First-principles data

crystal  space group  theory  volume [Å³/atom]  experimental value
Sc₂CuRbTe₄  Cmcm, #63  PBE  29.9  -
SnPt₅Si  P4/mmm, #123  r2SCAN  16.1  -
NdLi₃Sb₂  P3̄m1, #164  r2SCAN  22.4  -
Zr₂CoCa₂O₇  C2/c, #15  r2SCAN+U  14.4  -
KNb2O4  Pmm2  r2SCAN+rVV10  14.3  -
WAg₂Se₄  I4̄, #82  r2SCAN+rVV10  25.6  -
Rb3Mo7S14Cl3  P1  r2SCAN+rVV10  22.0  -
Na₃SbSe₃  Pm3̄m, #221  r2SCAN+rVV10  27.2  -
Rb2MnTiBr6  Pmma  r2SCAN+U+rVV10  30.6  -
AsI₃ (arsenic triiodide)  Pnma, #62  r2SCAN+rVV10  39.6  AsI3 (R-3): volume = 40.19 Å³/atom (diffraction)
MnSO₄ (manganese(II) sulfate)  Cmcm, #63  r2SCAN+U  11.6  volume = 12.09 Å³/atom (diffraction)
AgCuF3  Pnma  PBE  13.6  -
Li₂NiF₄ (lithium tetrafluoronickelate(II))  Imma, #74  r2SCAN  10.1  -
VNbTh₂N₆  R3, #146  r2SCAN  12.6  -
UBN  Cmcm, #63  PBE  11.6  volume = 11.75 Å³/atom (diffraction)
CoAlO₅As  C2/c, #15  HSE06  10.9  -
Tc₂CaBaO₆  I4/mcm, #140  r2SCAN  12.5  -
ordered CaCd₀.₅Zn₁.₅  R3̄m, #166  r2SCAN  21.0  -
ReBaO₃Cl₃  P2₁, #4  r2SCAN+rVV10  21.8  -
Mg7Si2Sb2  Cmm2  r2SCAN+rVV10  24.5  -
InCuRb₂I₆  R3, #146  r2SCAN+rVV10  39.7  -
CrThAsO  P4/nmm, #129  r2SCAN  17.5  -
InPd₂La₂  P4/mbm, #127  r2SCAN  24.9  -
TlAu₂Pd₅  P4/mmm, #123  r2SCAN  16.4  -